DFT results

* Mg6SiSn2 [Immm, #71], (001) surface, film thickness 21.0 Å: hybrid DFT (HSE06) ionisation energy 4.16 eV
* δ-GaSe, two-dimensional (2D) nanosheet, N = 4 layers: SCAN (remark: doubtful) ionisation energy 5.49 eV [experiment: GaSe (P-6m2): ionisation energy 5.4 eV (ultraviolet photoemission in ultrahigh vacuum)]